As measured, bulk SnO2 (rutile, P42/mnm) has a band gap of 3.8 eV (powder, UV-vis-NIR diffuse reflectance). When the (0001) surface of SnO2 (P3121) (12.8 Å film) is calculated with HSE06@PBE, the theoretical smallest direct gap is 2.986 eV.
When the (010) surface of monoclinic CSi2N4 (P21/m) (5.5 Å thick film) is calculated with PBEsol, the theoretical smallest direct gap is 2.398 eV.
We ran LDA on the (11-20) surface of rhombohedral Si2GeSn (R3m) (slab thickness 8.1 Å, H-passivated) and found that its theoretical smallest direct gap is 1.102 eV.
We ran revTPSS on the (11-20) surface of rhombohedral Cd2Zn3S3Se2 (R3m) (8.0 Å thick film) and found that its theoretical smallest direct gap is 2.220 eV.